crystal  space group  system  method  remark  result  measured
PtAlGe  F-43m  on the lattice of PtAlSn  DFT (r2SCAN)  -  calculated bandgap 0.00 eV  -
ordered Sn0.25Ge0.75  R3m, #160  -  DFT-PBEsol  -  volume per atom 25.7 A^3/atom  -
Ti2W2C3  C2/m  -  HISS  -  volume per atom 10.9 A^3/atom  -
Mg5ZnSe2Te4  P3m1, #156  -  DFT (r2SCAN)  -  lowest optical phonon frequency at Γ (imaginary shown as negative) 24.72 cm⁻¹  -
β-silver tetraiodocadmate  I-42m, #121  -  hybrid DFT (HSE06)  -  calculated bandgap 2.96 eV  -
VGeAs  I4mm, #107  -  DFT (r2SCAN)  -  ρ_calc 7.486 g/cm³; ⟨dNN⟩ 2.598 Å; unit cell dimension a 3.274 Å; unit-cell parameter c 8.214 Å; mean distance d_avg of the 10 nearest atoms from the V site 2.685 Å  -
K3ClBr2  P-3m1, #164  at 0.5 gigapascals  DFT (LDA)  -  lowest optical phonon frequency at Γ (imaginary shown as negative) 68.91 cm⁻¹; ⟨ε∞⟩ 2.714; directionally averaged long-wavelength refractive index 1.647; extraordinary minus ordinary refractive index -0.002  -
CBrN  Pmmn  at 8 GPa  rVV10  without LO-TO splitting  highest phonon wavenumber at q = 0 (without LO–TO splitting) 2186 cm⁻¹  CBrN (Pmmn) at ambient pressure: highest zone-centre phonon = 2190 cm⁻¹ (polycrystal, 78 K, Raman)
PdNi2InSb  P3m1, #156  -  MS-PBEl  -  formation energy -0.28 eV per atom  -
Cu3In2  P-3m1, #164  -  DFT-PBEsol  -  volume per atom 16.3 A^3/atom  -
Ta2Mo3Ni  R-3m, #166  using the Ta2V3Ni cell parameters  DFT (r2SCAN)  -  ρab (phonon-limited, 300 K) 48.75 μΩ cm; 300 K lattice-scattering resistivity along c 56.79 μΩ cm; λ 0.902; 300 K electron mean free path 1.935 nm  -
L12 TiCo3  Pm-3m  -3.6% biaxial strain in the (111) plane  DFT-PBEsol  -  net magnetic moment μ 0.07 Bohr magnetons per atom  -
ZrNbTi2Ge2  I4mm  -  PBEsol+DMFT  -  largest lasting magnetic moment of any d shell in the paramagnetic regime 0.287 μB; largest instantaneous d-shell moment m_inst 1.750 μB; quasiparticle mass enhancement 1.263  -
ordered Zn0.75Cd0.25At2  P-3m1, #164  -  r2SCAN+D3(BJ)  -  volume per atom 36.0 A^3/atom  -
NaHSe  P21/m  -  DFT-PBEsol  -  CBM effective mass 0.26 m0  -
ordered Mg0.5Zn0.5O  R3m, #160  (0001) biaxial strain, ε = +2%  DFT (LDA)  -  calculated bandgap 1.70 eV  Mg0.5Zn0.5O (alloy): band gap = 4.5 eV (film, metastable solid solution)